[LAK] FeNi₂ (space group I4/mmm): density of states within about 0.2 eV of the Fermi energy = 0.628 states/eV per atom, average Fermi velocity = 4.702 10⁵ m/s, spin polarization near the Fermi level = -57.55 %, largest on-site spin moment = 3.037 Bohr magnetons
[DFT-PBEsol] CsPbCl2Br (space group P4/mmm), -3% uniaxial strain along [100]: min. optical phonon freq. at Γ (imag. as negative) = -57.79 cm-1
[GFN1-xTB (tight binding)] SnSi3C4 (space group P-43m), +1% uniaxial strain along [111] (remark: without LO-TO splitting): maximum zone-center phonon frequency (no LO-TO splitting) = 722 cm-1
[DFT-PBEsol] Sn₂HfRuO₆ (space group P4/mmm), on the lattice of Sn2HfZrO6: theoretical band-gap energy = 0.00 eV
[DFT-r2SCAN] AgTl (space group P4/mmm) (remark: doubtful: it relaxed to a cell whose proportions differ from the given one's by over 8%): ΔE_f = 0.16 eV/atom
[DFT-PBEsol] TaReS₂Te₂ (space group Imm2), +3% biaxial strain in the (010) plane, other dimensions held: density of states within about 0.4 eV of the Fermi energy = 0.510 states/eV per atom, strain-induced change in total energy = 18.27 meV atom⁻¹, half-trace of the in-plane stress tensor (compression negative) = 4.089 GPa
[DFT-PBEsol] RuFe2Pd (space group P4/mmm), -2.4% biaxial strain in the (001) plane (remark: doubtful): density of states within about 0.4 eV of the Fermi energy = 1.248 states/eV per atom, largest on-site spin moment = 2.983 Bohr magnetons
[GLLB-SC] SnGeSi₈C₁₀ (space group Pm), +5.4% shear strain between [001] and [010]: conduction-band effective mass = 0.33 m_0
[BKS (force field)] α-quartz SiO₂ (space group P3₂21), +1% biaxial strain in the (0001) plane: min. optical phonon freq. at Γ (imag. as negative) = 163.8 cm-1
[MACE-MPA-0 (machine-learned potential)] BaVO₂S (space group Pmm2) (remark: doubtful: it relaxed to a cell whose proportions differ from the given one's by over 8%): average volume per atom = 18.4 Å^3/atom
[GFN1-xTB (tight binding)] InGa₅P₃As₃ (space group Cm), -2.25% biaxial strain in the (001) plane: average volume per atom = 22.8 Å^3/atom
[r2SCAN+rVV10] NiC₆ (space group P6/mmm): ΔE_f = 0.31 eV/atom
[DFT-r2SCAN] ordered Hf₀.₂₅Zr₀.₇₅N (space group Cmmm): ΔE_f = -1.99 eV/atom
[DFT-PBEsol] CoNiCuAl (space group F4̄3m) (remark: not the ground state): ΔE_f = -0.16 eV/atom
[DFT-r2SCAN] GaY2BN4 (space group Pm): conduction-band effective mass = 0.92 m_0
[PET-OMAD-S (machine-learned potential)] SrLuCuS₃ (space group Cmcm), +1.5% biaxial strain in the (001) plane: average volume per atom = 20.8 Å^3/atom [measured: unstrained SrLuCuS3 (Cmcm): volume = 21.15 Å³/atom (298 K, diffraction)]
[DFT-PBEsol] IrCo (space group R-3m), -0.8% biaxial strain in the (11-20) plane: density of states within about 0.4 eV of the Fermi energy = 1.278 states/eV per atom, largest on-site spin moment = 1.413 Bohr magnetons, strain-induced change in total energy = 3.224 meV atom⁻¹, half-trace of the in-plane stress tensor (compression negative) = -5.209 GPa
[GFN1-xTB (tight binding)] Pb6OTe5 (space group C2/m), +2.4% biaxial strain in the (001) plane (remark: doubtful: it relaxed to a cell whose proportions differ from the given one's by over 8%): strain-induced change in total energy = 16.70 meV atom⁻¹, half-trace of the in-plane stress tensor (compression negative) = 4.055 GPa
[DFT-PBEsol] AuHgPbP₂ (space group Cm), -1.2% uniaxial strain along [001]: d_max from Pb to its first coordination shell = 3.654 angstrom, strain averaged over the two transverse directions = 0.289 %
[DFT-PBE] PtNi₅ (space group Pmmm), -3% uniaxial strain along [001]: d_max from Pt to its first coordination shell = 2.602 angstrom, strain averaged over the two transverse directions = 0.992 %
[DFT-PBEsol] bcc Fe: total DOS at the Fermi energy = 0.948 states/eV per atom, average Fermi velocity = 4.168 10⁵ m/s, spin polarization near the Fermi level = 48.06 %, arithmetic mean of the Voigt and Reuss shear moduli = 102.0 GPa, polycrystalline Young's modulus (Hill) = 265.7 GPa, elastic constant C11 = 320.7 GPa [measured: shear modulus = 84 GPa (α, bcc), Young's modulus = 210 GPa (welded), C11 = 234 GPa (single crystal, 300 K)]
[DFT-PBEsol] In2AlGaO6 (space group Imm2): conduction-band effective mass = 0.31 m_0
[GFN1-xTB (tight binding)] ordered Si₀.₅Ge₀.₅ (space group P6̄m2), -1.5% biaxial strain in the (10-10) plane (remark: without LO-TO splitting): maximum zone-center phonon frequency (no LO-TO splitting) = 401 cm-1 [measured: Si0.5Ge0.5 (diamond-type random alloy, Fd-3m): highest zone-centre phonon = 490 cm⁻¹ (film, 300 K, Raman scattering)]
[optB88-vdW] ordered In₀.₅Al₀.₅O (space group R3̄m): density of states within about 0.2 eV of the Fermi energy = 0.110 states/eV per atom
[PBE+D3(BJ)] rhombohedral MoS₂, +1.5% biaxial strain in the (0001) plane, other dimensions held: mean distance to the closest neighbouring atom = 2.410 angstrom, shortest Mo nearest-neighbour distance = 2.410 angstrom, d_max from Mo to its first coordination shell = 2.411 angstrom
[DFT-PBEsol] MgPbBi2 (space group P4/mmm): density of states within about 0.2 eV of the Fermi energy = 0.498 states/eV per atom, average Fermi velocity = 9.444 10⁵ m/s
[DFT-PBE] Ge₄S₂SeTe (space group Cm), +3% uniaxial strain along [001] (remark: doubtful: the gap is so narrow that the bands may be inverted): conduction-band effective mass = 0.17 m_0
[DFT-r2SCAN] rock-salt PbTe (space group Fm3̄m): average volume per atom = 34.7 Å^3/atom [measured: volume = 33.60 Å³/atom (diffraction)]
[DFT (LDA)] CsTiF₃ (space group Pm3̄m): total magnetic moment per atom = 0.40 μ_B/atom
[LAK] InB₂N₃, 2D sheet, +3% uniaxial strain in its plane, at right angles to a shortest lattice vector, other dimensions held: E_vac − E_VBM = 5.36 eV
[PET-OMAD-S (machine-learned potential)] ordered Si₂.₅Ge₀.₅P₄ (space group Pm): min. optical phonon freq. at Γ (imag. as negative) = -161.5 cm-1
[DFT (LDA)] In3P2As (space group P3m1), +2% biaxial strain in the (0001) plane: unit-cell parameter a = 4.237 angstrom, unit-cell edge length c = 20.28 angstrom, ρ = 5.072 g/cm^3, mean distance to the closest neighbouring atom = 2.556 angstrom, shortest In nearest-neighbour distance = 2.535 angstrom, d_max from In to its first coordination shell = 2.618 angstrom